Crystal & Symmetry & System & experimental value & Theory & Result \\
\hline
rubidium gold bromide Rb3AuBr2 & Immm & - & - & DFT-PBEsol & bulk modulus B 13 GPa \\
Ge1 In2 Te1 & I-42d & -1.6% biaxial strain in the (001) plane & - & DFT-r2SCAN & volume per atom 32 Å³ per atom \\
C1 Nb2 Se2 & C2/m & - & - & r²SCAN+D3(BJ) & calculated bandgap energy 0.0 eV \\
Cd2Zn2SeTe3 & Cm & - & - & DFT-PBEsol & harmonic mean of the directional hole effective masses 0.152 m₀; modulus of rigidity (Hill average) 18.66 GPa; aggregate Young's modulus Y (VRH) 49.53 GPa; Poisson's ratio (Voigt–Reuss–Hill average) 0.327; longitudinal sound speed in the polycrystalline material 3.544 km/s \\
NaCd2InSe3S & Cm & - & - & DFT-PBEsol & volume per atom 28 Å³ per atom \\
CaNi3Zn2 intermetallic & P6/mmm & - & - & revTPSS & N(E) within ~0.2 eV of EF 0.564 states/eV per atom \\
Zr2RuHg intermetallic & P4/mmm & - & - & optB86b-vdW & lowest optical phonon frequency at Γ (imaginary shown as negative) 78.95 cm⁻¹ \\
Co2SiGe2 & P-3m1 & - & - & DFT-PBEsol & lowest optical phonon frequency at Γ (imaginary shown as negative) 147.9 cm⁻¹ \\
calcium aluminum tin germanide CaAlSnGe2 & Cm & - & - & DFT-PBEsol & volume per atom 23 Å³ per atom \\
HfRuC & P-62m & - & - & DFT-PBEsol & lowest optical phonon frequency at Γ (imaginary shown as negative) 128.6 cm⁻¹ \\
ordered Al1.5Ga0.5SbBi & Fmm2 & -3% uniaxial strain along [010], other dimensions held & - & DFT-r2SCAN & E_strain 8.546 meV per atom; tension-positive uniaxial stress -3.052 GPa \\
KNbO3 & P4mm & +1% uniaxial strain along [001] & unstrained KNbO3 (P4mm): volume = 12.98 Å³/atom (diffraction) & DFT-HSE06 & volume per atom 13 Å³ per atom \\